DFT (r2SCAN) run on (110)-oriented TaNiO4 surface (No. 109), 7.0 Å film finished: maximum spin magnetic moment on a single atom = 0.989 μB
hybrid DFT (HSE06) run on VBa2O4 (No. 14), substitutional Br on the O site (Br_O) (site 4 of 4), 1 in 16 (remark: doubtful: two programs disagree under PBEsol) finished: maximum spin magnetic moment on a single atom = 1.290 μB
mBEEF run on Ba2MnS3 (Pnma) (remark: not the ground state) finished: maximum spin magnetic moment on a single atom = 4.377 μB [experiment: ordered moment 3.38 μB (orthorhombic Pnma, single crystal, for Mn, 4 K, single-crystal neutron diffraction)]
TASK run on Rh2O3(II)-type Fe2O3 finished: maximum spin magnetic moment on a single atom = 4.272 μB [experiment: Fe2O3 (α, corundum, R-3c): ordered moment 5 μB (for Fe, approximate, neutron diffraction)]
HSE12s run on SnCrO2 (No. 194) finished: maximum spin magnetic moment on a single atom = 2.691 μB
N12 run on GaYI4 (No. 12), neutral I vacancy defect (Vac_I) (next to 2 Ga and 1 Y), 36-atom cell finished: maximum spin magnetic moment on a single atom = 0.113 μB
DFT (r2SCAN) run on Be2PN3 (No. 36), substitutional Se on the N site (Se_N) (next to 3 Be and 1 P), 1 in 18 finished: maximum spin magnetic moment on a single atom = 0.148 μB
hybrid DFT (HSE06) run on RhCs2F4Cl2 (No. 139) finished: maximum spin magnetic moment on a single atom = 0.697 μB, reciprocal of the direction-averaged inverse hole effective mass = 2.915 mₑ
PBEsol+U run on perovskite KVF3 (Pm-3m) (remark: not the ground state) finished: maximum spin magnetic moment on a single atom = 2.739 μB
DFT-PBEsol run on Mg16C16GeN31 (R3m) finished: maximum spin magnetic moment on a single atom = 0.086 μB
hybrid DFT (HSE06) run on NpCl4 (No. 141) finished: maximum spin magnetic moment on a single atom = 2.890 μB
DD-r2SCANH run on MoKCs2Br3Cl3 (No. 42) finished: maximum spin magnetic moment on a single atom = 2.587 μB
r2SCAN+D3(BJ)-ATM run on InVF3 (No. 12) finished: maximum spin magnetic moment on a single atom = 1.981 μB
hybrid DFT (HSE06) run on (11-20)-oriented Co2BaF6 surface (No. 162), 10.6 Å film finished: maximum spin magnetic moment on a single atom = 2.727 μB
r2SCAN+rVV10 run on ZnO (F-43m), Pt substituting for Zn, 1 in 16 finished: maximum spin magnetic moment on a single atom = 1.117 μB
HSE12s run on NiCN2 (Cmcm), O substituting for N, 1 in 16 (remark: doubtful) finished: maximum spin magnetic moment on a single atom = 1.697 μB